compound, symmetry, case, theory, remark, ΔH_f [eV/atom], measured
cesium lead tribromide, "I4/mcm, tetragonal", -, PET-OMat-S (machine-learned potential), -, -1.45, -
ScInGeSiO7, P1, -, LDA, doubtful: it includes the strain energy of another functional's geometry, -2.69, -
Mn2PtNi9, Cmmm, -, LDA, doubtful: it includes the strain energy of another functional's geometry, -0.02, -
VW2Ge6, "C2/m, monoclinic", -, PBE, -, -0.01, -
rock-salt barium monoxide, -, -, PBE+D4, doubtful: it includes the strain energy of another functional's geometry, -2.60, formation enthalpy = -548 kJ/mol (quoted experimental value)
BaGaSn4, P3m1, -, r2SCAN, -, -0.26, -
MgCdHgTe3, Imm2, -, r2SCAN, -, -0.60, -
HfSeTe, "P3m1, trigonal", "2D sheet, 1L nanosheet", PET-OMAD-S (machine-learned potential), doubtful: it includes the strain energy of another functional's geometry, -1.05, -
Mn4Se3Te, "Amm2, orthorhombic", "2D sheet, 1L nanosheet", SevenNet-0 (machine-learned potential), doubtful: it includes the strain energy of another functional's geometry, -0.29, -
rutile-type osmium dioxide, -, -, MACE-MPA-0 (machine-learned potential), -, -1.06, "formation enthalpy = -294.6 kJ/mol, or -1.018 eV/atom (tetragonal, 298 K)"
AlIn3PAs2Sb, "Amm2, orthorhombic", -, PET-OMat-S (machine-learned potential), -, -0.03, -
GaAl2As3, "Imm2, orthorhombic", -, PBE+D3(BJ), doubtful: it includes the strain energy of another functional's geometry, -0.37, -
Mg3S2Se, P31m, -, PBEsol, -, -1.35, -
Ru2GeSi, "P21, monoclinic", -, PET-OMat-S (machine-learned potential), -, -0.42, -
In3GaO6, "R3, rhombohedral", -, MACE-MPA-0 (machine-learned potential), -, -1.77, -
Ga4AsP3, "P-43m, cubic", -, WC, -, -0.36, -
BiSbSeTe2, "R3m, rhombohedral", -, r2SCAN, doubtful: it includes the strain energy of another functional's geometry, -0.24, -
Cu2SeS3, "Pm, monoclinic", -, PET-OMAD-S (machine-learned potential), -, -0.16, -
Pb3Cd2Te5, "C2/m, monoclinic", -, PBEsol, -, -0.31, -
ScHfSi, "P63/mmc, hexagonal", -, optB88-vdW, doubtful: it includes the strain energy of another functional's geometry, -0.48, -
HfPt3Se8, "P2/m, monoclinic", "2D sheet, 1L nanosheet", SevenNet-0 (machine-learned potential), doubtful: it includes the strain energy of another functional's geometry, -0.61, -
WMoTe4, Cm, "sheet, 1 layer", r2SCAN, doubtful: it includes the strain energy of another functional's geometry, -0.17, -
CaC2, I4/mmm, -, SCAN, doubtful: it includes the strain energy of another functional's geometry, -0.19, formation enthalpy = -62.7 kJ/mol (298 K)
corundum-type indium(III) oxide, -, -, PBE, doubtful: it includes the strain energy of another functional's geometry, -1.54, "formation enthalpy = -925.92 kJ/mol (α, 298 K)"
AlIn3GaP3As2, "Pm, monoclinic", -, PBEsol, -, -0.26, -
Li4AuCuSb2, "R3m, rhombohedral", -, PET-MAD-S 1.6 (machine-learned potential), -, -0.52, -
CeAgCuGe2, "I-4m2, tetragonal", -, PBE, -, -0.41, -
Li2La2Ge3, "Cmcm, orthorhombic", -, LAK, -, -0.73, -
Co4Cu, Immm, -, PBE, doubtful: it includes the strain energy of another functional's geometry, 0.14, -
Al4P2AsSb, Pmm2, -, PET-OMat-S (machine-learned potential), -, -0.43, -
Hg2Zn2SeSTe2, "Pm, monoclinic", -, PBEsol, doubtful: it includes the strain energy of another functional's geometry, -0.28, -
CoNiGeSi, P4mm, -, PET-OMat-S (machine-learned potential), -, -0.28, -